Hg3Sr3Sb4 (I-43d)
functional: r²SCANh
calculated energy gap: 0.66 eV

Sr8Be2GeSi5B4O28 (P1)
functional: G0W0 with spin-orbit coupling
calculated energy gap: 7.93 eV

AlBaGe (P6_3/mmc), (10-12) slab
functional: r2SCAN
surface energy γ: 0.60 J m⁻²

Be2ClF7 (Cc), (11-2) surface
functional: r²SCAN+rVV10
surface energy γ: 0.49 J m⁻²

Bi8Zr3Ti5O28 (P1)
functional: HSE06
volume per atom: 13.7 Å³ per atom

Nd3CaTe4 (R-3m)
functional: r2SCAN
555 nm reflectivity contrast between light polarizations: 1 points

OsMnV2 (Fm-3m)
functional: r2SCAN
formation energy from the elements: -0.31 eV atom⁻¹

ordered In0.75Al0.25N (I-42m)
functional: HSE06
calculated smallest direct band-gap energy Eg,dir: 1.51 eV

Zr3Zn (P4/nmm), spin-orbit: if heavy
functional: isotropic Eliashberg theory in r²SCAN
Tc (isotropic Migdal–Eliashberg): 4.5 K

Sc7CaO4 (R3m)
functional: r2SCAN
magnetic moment per atom: 0.07 μB per atom

Zn2Ag3NaSi2Se8 (P-4), donors: 10, acceptors: 10, bias: 0.3
functional: HSE06 with spin-orbit coupling, on the junction's k-mesh
calculated band gap of the junction material with spin-orbit coupling: 2.24 eV

rock-salt SnTe (Fm-3m)
functional: HSE06 with spin-orbit coupling where it matters, at 300 K
conduction-band DOS effective mass from HSE06: 0.27 mₑ

L10 FeNi (P4/mmm)
functional: OFR2
volume per atom: 10.9 Å³ per atom
experiment: volume = 11.49 Å³/atom (diffraction)

raspite (PbWO4) (P21/c)
functional: r2SCAN
aa component of the lattice thermal conductivity tensor at 300 K (BTE with r2SCAN force constants): 0.97 W/mK
κL along b at 300 K (r2SCAN, phonon BTE): 1.81 W/mK
lattice thermal conductivity along the c axis at 300 K (BTE, r2SCAN): 1.22 W/mK
phonon mean free path at which the normalized cumulative κL reaches 0.5 (BTE with r2SCAN, T = 300 K): 8.3 nm
directionally averaged lattice thermal conductivity κl at 300 K for a monoisotopic composition (Peierls–Boltzmann equation, r2SCAN): 1.32 W/mK
r2SCAN BTE 4ph share of heat-carrying phonon scattering at T = 300 K: 11.5 %

NiNb4Zr4 (Cmc2_1)
functional: anisotropic Eliashberg theory in r²SCAN
anisotropic Eliashberg Tc (r2SCAN, with any spin-orbit correction): 9.0 K

Cu2PmBS4 (P3_121)
functional: HSE06
remark: 4f levels left out
calculated energy gap: 2.01 eV

RhNdTe (F-43m)
functional: r²SCAN+rVV10
bulk modulus B: 103 GPa

V2GaO4 (I4_1/amd)
functional: r2SCAN
intermediate principal plasma energy normalized to the largest: 1
solar absorptivity of a planar surface: 81 %
visible light transmission (VLT) at 10 nm film thickness: 86 %
plasmonic quality factor −ε1/ε2 at 633 nm: 0.00
reflectance (633 nm): 15 %
average interband ε2 from 800 to 2500 nm: 0.4

Ag2Ge2Sb2Se5S (Pc)
functional: r²SCAN with the gap of HSE06, with independent particles
max. principal RI (λ = 1550 nm): 3.88

GaLiAs4 (P2_1/c), gap: G0W0, wavelength: 589, thickness: 30
functional: G0W0 from r²SCAN
calculated target G0W0 bandgap for the scissors-shifted spectrum: 1.61 eV
calculated Eg^QP (G₀W₀): 1.61 eV

bismuth titanate (Bi4Ti3O12) (R-3)
functional: r2SCAN
formation energy from the elements: -2.22 eV atom⁻¹

γ-manganese selenide, (0001) slab
functional: r2SCAN
remark: may be polar
surface energy γ: 0.72 J m⁻²

AlCoScSi (Cmc2_1)
functional: r2SCAN
formation energy from the elements: -0.65 eV atom⁻¹

PdU2S4 (Fdd2)
functional: HSE06
calculated energy gap: 1.03 eV